Computed values

Al₄Mg₂Ca₃Si₄P₂ [C2/m, #12], gap: HSE06, wavelength: 365, period: 100, width: 30, height: 150 / Meep, on r²SCAN with the gap of HSE06 / wire-grid transmittance T at λ = 365 nm: 58 %
Cs₄Na₂Y₂O₂F₁₀(100) slab [Fmmm, #69] / r²SCAN+rVV10 / surface energy γ: 0.42 J m⁻²
Bi₂PbBa₄ [I-42d, #122] / r2SCAN / crystallographic density Dx: 6.33 g/cm³ / energy above the lowest-energy combination of other phases: 82 meV per atom / cohesive energy of the solid: 3.20 eV atom⁻¹ / density of states at the Fermi energy: 0.22 per eV per atom
ZnCd₂Se₃ [Imm2, #44] / Boltzmann equation in r²SCAN+rVV10 / Wigner coherence term as a fraction of the total lattice thermal conductivity at 300 K (r2SCAN, Boltzmann transport): 1.94 % / ratio of maximum to minimum directional lattice thermal conductivity at 300 K from the Boltzmann transport equation with the r2SCAN functional: 1.17 / worst-direction phonon thermal conductivity kph at 300 K (Boltzmann transport, r2SCAN): 4.71 W/m-K / average relative linewidth ⟨Γ/ω⟩ at 300 K from the r2SCAN phonon Boltzmann equation: 2.32 % / average lattice thermal conductivity at 300 K from the Boltzmann transport equation with r2SCAN: 5.08 W/m-K; vs measured: ZnCd2Se3 (alloy, P63mc): thermal conductivity 2.449 W/(m K) (295 K, photopyroelectric diffusivity and effusivity)
Ru₂Re₃WB₉ [P6₃mc, #186] / r2SCAN / average volume per atom: 9.6 Å³ per atom
Ti4NbN4 [I4/m], spin-orbit: if heavy / r2SCAN / r2SCAN logarithmically averaged phonon energy ħω_log, with the spin-orbit coupling correction if any: 33.2 meV / defect-free London length λL calculated with r2SCAN, including the spin-orbit correction if any: 65 nm / r2SCAN superconducting coherence length in the clean limit, including any spin-orbit correction: 125 nm / superconducting gap variation across the Fermi surface (r2SCAN, SOC-corrected where applicable): 65 % / electron–phonon coupling constant times mean square phonon energy (r2SCAN, including any spin–orbit correction): 922 meV²
Al₂BeSiN₄ [Pc, #7] / r2SCAN / crystallographic density Dx: 3.27 g/cm³ / energy above the lowest-energy combination of other phases: 19 meV per atom / cohesive energy of the solid: 5.85 eV atom⁻¹
BaZn5 [P6/mmm] / r2SCAN / electrical resistivity at 300 K: 27.5 uOhm cm